crystal; symmetry; system; method; result; measured
AgLiNa₂O₂; #139; -; HSE; computed direct band gap 3.726 eV; -
Ca₃OSi; #74; -; LAK; computed direct band gap 0.457 eV; band gap = 0.87 eV (powder, diffuse reflectance)
Pb₂SSnSrTe₃; #6; uniaxial strain ε = +1% along [100]; r²SCAN; computed direct band gap 1.166 eV; -
Mg3N2; P-3m1; +3% biaxial strain in the (11-20) plane, other dimensions held; r²SCAN; computed direct band gap 1.962 eV; unstrained Mg3N2 (Ia-3): band gap = 2.8 eV
In2Te3; Cmc21; +0.5% biaxial strain in the (001) plane; HSE06+D3; computed direct band gap 1.021 eV; unstrained In2Te3 (F-43m): smallest direct gap = 1.14 eV (298 K)
As₇B₃Ga₄; #160; -; HSE; computed direct band gap 1.053 eV; -
MgO₃Sn₂; #31; biaxially strained by +1% in the (001) plane; HSE; "computed direct band gap 2.185 eV; hole conductivity effective mass (directional harmonic mean) 0.560 mₑ; median of the energy distribution of optical transitions 4.925 eV"; -
wurtzite-stannite Cu₂GeHgS₄; -; under an applied pressure of 8 GPa; r2SCANh; computed direct band gap 1.381 eV; Cu2GeHgS4 (high-temperature orthorhombic, Pmn21) at ambient pressure: band gap = 1.6 eV